Computed values

Formula & Symmetry & System & Method & Remark & Result & experimental value \\
\hline
BiSb$_3$Se$_3$Te$_3$ & Cm & neutral antimony antisite on the selenium site (Sb$_{\mathrm{Se}}$) (next to 3 Sb), 30-site supercell & PBEsol+D3(BJ) & doubtful & net magnetic moment of the simulation cell (spin only) 0.001 Bohr magnetons; max. atomic spin moment m$_s$ 0.000 Bohr magnetons & - \\
RbBe$_2$BO$_3$F$_2$ & R32 & neutral boron vacancy (V$_{\mathrm{B}}$), 36-site supercell, all Δμ = 0 relative to the elemental phases & DFT-r2SCAN & - & ΔE$_f$ 12.20 eV & - \\
CdAlInO$_4$ & Imma & - & MACE-MPA-0 (machine-learned potential) & - & Voigt–Reuss–Hill shear modulus 56.22 GPa; Hill Young's modulus E$_H$ 148.9 GPa; highest phonon frequency at q = 0 for the cell used in the calculation 628.0 cm^-1; ΔE$_{mix}$ vs. Fd$\bar{3}$m CdIn$_2$O$_4$ and Fd$\bar{3}$m CdAl$_2$O$_4$ 32.95 meV atom⁻¹; polycrystalline Poisson's ratio ν (Hill average) 0.325; longitudinal wave velocity of the polycrystalline aggregate 5.996 km s⁻¹ & - \\
ordered Ge$_{1.5}$Si$_{1.5}$N$_4$ & P$\bar{6}$ & antimony atom occupying a germanium lattice site (Sb$_{\mathrm{Ge}}$), 1 in every 6 substituted & r²SCAN+rVV10 & doubtful & net magnetic moment of the simulation cell (spin only) 1 Bohr magnetons & - \\
Ba$_2$AgO$_6$I & Fm$\bar{3}$m & - & DFT-PBEsol & - & a-axis lattice constant 8.417 angstrom & - \\
VRuN(100) surface & I$\bar{4}$m2 & slab thickness = 6.1 Å & DFT-PBE & - & work function 4.21 eV & - \\
Bi2SbAsSeTe5 & Pm & sheet, 1 layer & PBE+D3(BJ) & - & cleavage energy 0.46 J/m2 & - \\
ordered GaTe$_{0.5}$Se$_{0.5}$ & R3m & tin atom occupying a gallium lattice site (Sn$_{\mathrm{Ga}}$) (next to 1 Ga and 3 Se), 1 in every 14 substituted & PBE+D3(BJ) & - & a-axis lattice constant 3.968 angstrom; unit cell dimension c 24.32 angstrom; average distance from the dopant site to its 4 nearest neighbors 2.710 angstrom; change in cell volume per atom 1.312 % & - \\
ordered W$_{0.5}$Mo$_{0.5}$S$_2$ & Cm & - & PET-OMat-S+D3(BJ) (machine-learned potential) & - & E$_f$ -0.98 eV per atom & - \\
SrZn$_2$Si$_2$ & Imm2 & - & DFT-PBE & - & cell volume per atom 19.6 Å^3/atom & - \\
PbCdI4 & P3m1 & neutral I vacancy (site 1 of 4), 24-atom cell & PBE0 & - & calculated widest band gap in the vicinity of the Fermi level 1.671 eV; calculated HOMO-LUMO gap 1.351 eV; net magnetic moment of the simulation cell (spin only) 1 Bohr magnetons; max. atomic spin moment m$_s$ 0.105 Bohr magnetons & - \\
ordered Hf$_{0.5}$Ti$_{0.5}$N & P4/mmm & neutral nitrogen vacancy (V$_{\mathrm{N}}$) (next to 4 Hf and 2 Ti), 32-site supercell, all Δμ = 0 relative to the elemental phases & DFT-PBE & - & ΔE$_f$ 3.30 eV & - \\
Si$_6$C$_5$Ge & P1 & neutral silicon vacancy (V$_{\mathrm{Si}}$) (site 4 of 6), 24-site supercell & DFT-PBEsol & - & maximum atomic displacement in the host lattice 0.439 angstrom & - \\
Ti$_3$AlO$_6$ & R3 & - & SevenNet-0 (machine-learned potential) & - & bulk modulus 190 GPa & - \\
indium (In) & I4/mmm & - & DFT-PBE & - & electronic density of states near the Fermi level (within about 0.4 eV) 0.417 states/eV per atom & - \\
tin monoxide (SnO) & Pmn2$_1$ & 2D sheet, layer count 1 & PBE+D3(BJ) & doubtful & lattice parameter b 3.904 angstrom & - \\
CdCl2-type manganese(II) chloride & - & 2D sheet, 2 ML & DFT (LDA) & not the ground state & max. atomic spin moment m$_s$ 4.301 Bohr magnetons & - \\
nickel (Ni) & Fm$\bar{3}$m & - & DFT-PBE & - & cell volume per atom 10.9 Å^3/atom & volume 10.94 Å³/atom (293 K, diffraction) \\
LuLa & P-6m2 & - & DFT-PBEsol & - & Debye temperature (elastic) 152.4 K & - \\
Na$_2$ReI$_6$ & R$\bar{3}$ & 2D sheet, layer count 1 & rev-vdW-DF2 & - & max. atomic spin moment m$_s$ 2.314 Bohr magnetons & - \\
vanadium phosphide (VP) & - & thin (10$\bar{1}$0)-oriented layer, around 8 angstroms thick, outermost phosphorus swapped out for arsenic & DFT-PBE & doubtful & work function 4.62 eV & - \\
Co$_2$NiSi$_6$ & P$\bar{3}$m1 & zinc atom occupying a silicon lattice site (Zn$_{\mathrm{Si}}$) (next to 4 Co), 1 in every 24 substituted & DFT-PBE & - & a-axis lattice constant 3.800 angstrom; unit cell dimension c 9.380 angstrom; average distance from the dopant site to its 4 nearest neighbors 2.431 angstrom; change in cell volume per atom 0.813 % & - \\
fluorite CdF2 & Fm-3m & Bi substituting for Cd, 1 in 8 & DFT-PBE & - & calculated widest band gap in the vicinity of the Fermi level 3.101 eV; calculated HOMO-LUMO gap 0.000 eV & undoped CdF2 (Fm-3m): band gap 8.0 eV (approximate) \\
NaMgBO$_3$ & C2/c & germanium atom occupying a boron lattice site (Ge$_{\mathrm{B}}$), Ge doping level: 16.7% & PBE+D3(BJ) & - & net magnetic moment of the simulation cell (spin only) 1 Bohr magnetons; max. atomic spin moment m$_s$ 0.634 Bohr magnetons & - \\
ordered Cd$_{0.5}$Zn$_{0.5}$S & P3m1 & neutral sulfur vacancy (V$_{\mathrm{S}}$) (next to 3 Cd and 1 Zn), 36-site supercell & DFT-PBE & - & mean outward relaxation of the nearest neighbours around the defect -0.268 angstrom; maximum atomic displacement in the host lattice 0.568 angstrom & - \\
cubic zirconium oxysulfide & - & chlorine atom occupying a sulfur lattice site (Cl$_{\mathrm{S}}$), 1 in every 8 substituted & PET-OMat-S (machine-learned potential) & - & ΔE$_{sub}$ -0.28 eV & - \\
BiYO$_2$Te(100) surface & I4mm & slab thickness = 7.8 Å & r²SCAN+SOC & - & E$_{vac}$ − E$_{CBM}$ 2.93 eV & - \\
rhombohedral lanthanum gallate & R$\bar{3}$c & - & DFT-PBE & - & a-axis lattice constant 5.597 angstrom; unit cell dimension c 13.46 angstrom & a = 5.543, c = 13.437 Å (trigonal) \\
GeSSe & P-3m1 & In substituting for Ge (next to 6 Se), 4.17% In & r²SCAN+D3(BJ) & - & a-axis lattice constant 3.506 angstrom; unit cell dimension c 12.07 angstrom; average distance from the dopant site to its 6 nearest neighbors 2.670 angstrom; change in cell volume per atom 0.733 % & - \\
SnSb$_2$Te$_4$ & - & neutral antimony antisite on the tin site (Sb$_{\mathrm{Sn}}$) in a sheet, 28-site supercell & vdW-DF & - & calculated widest band gap in the vicinity of the Fermi level 0.585 eV; calculated HOMO-LUMO gap 0.000 eV & - \\
NbInN2 & P4/mmm & - & DFT-r2SCAN & doubtful: it includes the strain energy of another functional's geometry & ΔE$_{mix}$ vs. Fm$\bar{3}$m InN and Fm$\bar{3}$m NbN 282.4 meV atom⁻¹ & - \\
Si$_7$C$_3$Ge$_4$ & Imm2 & - & DFT-PBEsol & - & a-axis lattice constant 3.523 angstrom; lattice parameter b 3.531 angstrom; unit cell dimension c 35.51 angstrom & - \\